Computed values

ordered Ge0.5Si0.5O2 (space group Cmmm), [001] axis strained uniaxially by -2.4%
functional: PET-OMAD-S+D3(BJ) (machine-learned potential)
E(ε) − E(0): 8.058 meV per atom
longitudinal stress in uniaxial tension (+) or compression (−): -12.86 GPa

Ni3Ag3Sn2 (space group Pmm2)
functional: DFT (PBEsol)
unit cell dimension a: 4.433 Å
b: 5.670 Å
unit-cell edge length c: 4.849 Å
mass per unit volume: 10.04 g/cc
mean nearest-neighbor separation: 2.706 Å
shortest center-to-vertex distance in the Ni coordination polyhedron: 2.647 Å

cadmium chloride (space group R-3m)
functional: DFT-LDA
cell volume per atom: 23.0 A^3/atom
experiment: volume 24.94 Å³/atom (diffraction)

titanium(III) phosphate (space group Cmcm)
functional: PBE+U
remark: doubtful
DOS near EF (about ±0.4 eV): 0.113 states/eV per atom

yttrium thiophosphate (space group I-4), with the lattice vectors of InPS4
functional: HSE03
calculated lowest direct bandgap: 3.165 eV

Mn6RuPtN2 (space group P4/mmm)
functional: DFT-LDA
remark: doubtful: it includes the strain energy of another functional's geometry
E_form: -0.25 eV atom⁻¹

SnTe2O6 (space group Pa-3)
functional: r2SCAN meta-GGA
hole eff. mass (directional harmonic avg.): 7.712 mₑ

fluorite-type cobalt disilicide
functional: PET-MAD-S 1.6 (machine-learned potential)
cell volume per atom: 12.5 A^3/atom
experiment: volume 12.87 Å³/atom (diffraction)

ordered Hf0.5Zr0.5O2 (space group P21), ε_biax = -1.2% in the (001) plane
functional: PBE0@PBE
calculated bandgap: 6.44 eV

simple cubic bismuth (space group Pm-3m)
functional: PET-MAD-S 1.6 (machine-learned potential)
cell volume per atom: 34.5 A^3/atom
experiment: Bi (R-3m): volume 35.38 Å³/atom (diffraction)

zinc-blende Si0.5Ge0.5 (space group F-43m), under +2.25% shear between [110] and [001]
functional: PET-OMat-S (machine-learned potential)
remark: without LO-TO splitting
maximum zone-center phonon frequency (no LO-TO splitting): 402 1/cm
experiment: Si0.5Ge0.5 (diamond-type random alloy, Fd-3m): highest zone-centre phonon 490 cm⁻¹ (film, 300 K, Raman scattering)

ordered Ba0.5Sr0.5Zr0.5Ti0.5O3 (space group F-43m), ε_biax = -2% in the (001) plane
functional: MACE-MPA-0 (machine-learned potential)
cell volume per atom: 13.5 A^3/atom

Pb7Se6Te (space group C2/m)
functional: DFT (PBEsol)
remark: doubtful: the gap is so narrow that the bands may be inverted
effective mass of electrons: 0.10 mₑ

Cu2PdSn (space group P21/m), (001) in-plane biaxial strain of +1%, no out-of-plane cell relaxation
functional: r2SCAN meta-GGA
mean nearest-neighbor separation: 2.632 Å
shortest center-to-vertex distance in the Pd coordination polyhedron: 2.726 Å
maximum first-shell bond length around palladium: 2.910 Å

AgTe (space group F-43m)
functional: MACE-MPA-0 (machine-learned potential)
cell volume per atom: 32.5 A^3/atom
experiment: AgTe (Pnma): volume 25.74 Å³/atom (diffraction)

MnCo2NiAl4 (space group Cmmm)
functional: DFT (PBEsol)
cell volume per atom: 11.7 A^3/atom